Benchmark for Gd(C6H4O3N)(SO4)·2H2O (P-1)

Volume: measured: 11.00 Å³/atom (293 K, diffraction) | calculated: r2SCAN+rVV10 10.63 Å³/atom